Computed values

Compound, Space group, Case, Method, Remark, Result, experiment
CoAg2Al3, No. 156, -, PBE, -, unit-cell edge length a 2.887 angstrom; lattice parameter c 12.83 angstrom, -
Ti2NbCN2, Imm2, -, r2SCAN, -, unit-cell edge length a 3.063 angstrom; unit cell dimension b 4.309 angstrom; lattice parameter c 9.240 angstrom; crystallographic density D_x 6.226 g/cm^3; mean distance to the closest neighbouring atom 2.126 angstrom; shortest interatomic distance 2.091 angstrom, -
NaLiGeTeO6, No. 146, -, r2SCAN, -, unit-cell edge length a 5.066 angstrom; lattice parameter c 15.39 angstrom, -
Zr6CN3, No. 146, -, PBE, -, unit-cell edge length a 5.671 angstrom; lattice parameter c 15.80 angstrom, -
BaTeO3, No. 11, -, PBEsol, doubtful, unit-cell edge length a 4.509 angstrom, "a = 4.633, b = 5.943, c = 7.104 Å (X-ray diffraction, on the paper's own axes)"
Co2CdSi, No. 123, -, PBE, -, unit-cell edge length a 2.775 angstrom; lattice parameter c 6.632 angstrom; crystallographic density D_x 8.400 g/cm^3; mean distance to the closest neighbouring atom 2.459 angstrom; shortest interatomic distance 2.354 angstrom, -
Ge2SSe, No. 11, "Sb incorporated on the Ge sublattice (Sb(Ge)) (next to 2 S and 1 Se), 1 in 16", rVV10, -, unit-cell edge length a 4.526 angstrom; unit cell dimension b 3.808 angstrom; lattice parameter c 11.04 angstrom; average distance from the dopant site to its 3 nearest neighbors 2.647 angstrom; ΔV/V (per-atom volumes) 0.675 %, -
delafossite LaCuO2, R-3m, "Zn substituting for Cu, 1 in 8", PBEsol, -, unit-cell edge length a 3.824 angstrom; lattice parameter c 16.85 angstrom; average distance from the dopant site to its 2 nearest neighbors 1.843 angstrom; ΔV/V (per-atom volumes) 0.541 %, -